DFT results

| crystal | space group | measured | method | remark | E_form [eV per atom] |
|---|---|---|---|---|---|
| MgCdO2 | R-3m | - | DFT (PBEsol) | - | -1.87 |
| Al6As5Sb | P3m1, no. 156 | - | vdW-DF3-opt2 | doubtful: it includes the strain energy of another functional's geometry | -0.43 |
| zinc-blende GaP | F-43m, no. 216 | formation enthalpy = -103.2 kJ/mol (298 K, tin solution calorimetry) | DFT (PBEsol) | - | -0.41 |
| K2CaMgAs2 | P-4m2, no. 115 | - | hybrid DFT (HSE06) | - | -0.85 |
| Ti2ZrMo2 | R-3m, no. 166 | - | DFT-LDA | doubtful: it includes the strain energy of another functional's geometry | -0.05 |
| Ga3In2Bi5 | I-4m2, no. 119 | - | PET-OMAD-S (machine-learned potential) | - | 0.06 |
| Ge3SSe2 | C2/m | - | DFT (r2SCAN) | - | -0.14 |
| Ti2WC2Si | P-6m2, no. 187 | - | r2SCAN+D3(BJ)-ATM | - | -0.70 |
| Fr2NaGaCl5F | I4mm | - | DFT (r2SCAN) | - | -2.06 |
| Ga2Al2N3As | Cmm2 | - | DFT (PBEsol) | - | -0.54 |
| BaGaH5 | F-43m, no. 216 | - | RPA@r2SCAN | - | -0.29 |
| RbBrF2 | R-3m, no. 166 | - | r2SCAN+D3(BJ) | - | -1.96 |
| Cs6OTeS | P3m1 | - | DFT (PBEsol) | - | -1.04 |
| Ni4SnSiO8 | F-43m, no. 216 | - | AM05 | doubtful: it includes the strain energy of another functional's geometry | -1.24 |
| Ca2MgS3 | P-3m1 | - | DFT-LDA | - | -2.24 |
| TaNi3Al2 | P4/mmm, no. 123 | - | DFT-LDA | - | -0.55 |
| BaTiF6 | Fm-3m, no. 225 | - | DFT-LDA | - | -3.98 |
| BaSrCa2Ge2 | Pmn21, no. 31 | - | hybrid DFT (HSE06) | - | -0.65 |
| La2CuSi | Pmmm, no. 47 | - | r2SCAN+SOC | - | -0.35 |
| Ni7Cu | Fm-3m, no. 225 | - | OFR2 | - | 0.02 |
| CdGa2SiO6 | P-3m1, no. 164 | - | SevenNet-l3i5+D3(BJ) (machine-learned potential) | - | -1.67 |
| SrYAl4 | F-43m, no. 216 | - | PET-OMAD-S (machine-learned potential) | - | -0.37 |
| MgZn2WN4 | I-42m, no. 121 | - | DFT (PBEsol) | - | -0.53 |
| Al6AsP3Sb2 | P1, no. 1 | - | DFT (r2SCAN) | - | -0.53 |